When Mn₂O₃ (Pbca, No. 61) is calculated with RPBE (remark: in its own antiferromagnetic order), the total magnetic moment per atom is 0.00 Bohr magnetons per atom.
We ran AM05 on B2 CoAl (Pm-3m) and found that its spin moment per Co atom is 0.00 μB.
When CsSCN (Pnma, No. 62) is calculated with SCAN, the longitudinal sound velocity is 2.65 km/s, the transverse sound velocity is 1.30 km/s and the θD is 142 K. Experimentally, it has a Debye temperature of 132 K (from elastic constants, from room-temperature ultrasonic elastic constants).
When AuSrSi₃ (I4mm, No. 107) is calculated with r²SCAN, the formation energy from the elements is -0.38 eV/atom.
We ran r2SCAN+rVV10 on Al₄W (Cm, No. 8) and found that its cell parameter a is 5.234 angstrom, its b-axis length is 17.660 angstrom, its unit-cell parameter c is 5.192 angstrom and its lattice angle β is 99.73 deg.
We ran r2SCAN0 on PbTlI₃ (Cmcm, No. 63) (on the r2SCAN+rVV10 structure) and found that its theoretical lowest direct bandgap is 3.69 eV. Experimentally, it has a band gap of 2.23 eV (powder, 295 K, diffuse reflectance).
When Sn₃NaK₃Se₈ (P4/nbm, No. 125) is calculated with PBE+D3, the formation energy from the elements is -0.78 eV/atom.
We ran OFR2 on AlTa₂C MAX phase (P6₃/mmc, No. 194) (remark: the same as without the splitting, since it is a metal in OFR2) and found that its highest vibrational frequency at Γ including longitudinal-transverse optical splitting is 663 cm⁻¹.
We ran rVV10 on 211 MAX phase AlV₂C (remark: without LO-TO splitting) and found that its highest-frequency Γ mode without LO–TO splitting is 679 cm⁻¹.
When B1 AgF is calculated with PBEsol, the cell parameter a is 4.889 angstrom. As measured, AgF (Fm-3m) has a = 4.92 Å (cF8).
When Tb3Fe5O12 (Ia-3d) is calculated with revTPSS (remark: 4f moments left out), the total magnetic moment per atom is 0.25 Bohr magnetons per atom. As measured, it has a saturation moment per atom of 0.91 μB (garnet, saturation moment at 0 K).
We ran BLYP on chalcopyrite SnCdAs₂ and found that its cell volume per atom is 31.4 Å3/atom.
We ran r2SCAN+D4 on WNiBa₂O₆ (Fm3̄m, No. 225) and found that its cell volume per atom is 13.1 Å3/atom. Experimentally, it has a volume of 13.11 Å³/atom (diffraction).
When Ti₄BaO₉ (Pmmn, No. 59) is calculated with r2SCAN+D4, the formation energy from the elements is -3.42 eV/atom.
When Sn₂ZnSr₂OS₆ (P4̄2₁m, No. 113) is calculated with r2SCAN+D3, the cell volume per atom is 24.5 Å3/atom.
We ran r²SCAN on YAG (Al₅Y₃O₁₂) (Ia3̄d, No. 230) (remark: the highest polar mode's) and found that its transverse optical phonon frequency at the Γ point is 790 cm⁻¹.
When spinel Cr₂HgS₄ is calculated with r2SCAN+D3 (remark: D3 may have made this false; the highest polar mode's), the transverse optical phonon frequency at the Γ point is 367 cm⁻¹.
We ran MS2 on Tl3AsSe3 (R3m) and found that its cell volume per atom is 28.7 Å3/atom. In experiments on it, the volume is 28.50 Å³/atom (diffraction).
We ran r²SCAN on garnet-type Al₂Co₃Si₃O₁₂ and found that its cell parameter a is 11.437 angstrom. In experiments on Al2Co3Si3O12 (Ia-3d), a = 11.46 Å (diffraction).
When EuF3 (Pnma) is calculated with BLYP, the formation energy from the elements is -3.74 eV/atom. Experiment gives it a formation enthalpy of -1619 kJ/mol.
We ran r2SCAN0 on cementite-type Pd₃Si and found that its formation energy from the elements is -0.78 eV/atom. Experimentally, Pd3Si (Pnma) has a formation enthalpy of -253 kJ/mol (298 K).
When MnBaO₃ (P6₃mc, No. 186) is calculated with vdW-DF-cx (remark: without LO-TO splitting), the highest-frequency Γ mode without LO–TO splitting is 660 cm⁻¹. When it is measured, the highest zone-centre phonon is 660 cm⁻¹ (single crystal, 295 K, Raman).
When potassium red bronze (Mo₃KO₉) is calculated with vdW-DF2, the total magnetic moment per atom is 0.00 Bohr magnetons per atom.
We ran PBEsol on BaV2O6·H2O (P212121) and found that its stiffness matrix element C33 is 35.7 GPa, its stiffness matrix element C44 is 12.9 GPa and its stiffness matrix element C66 is 25.1 GPa.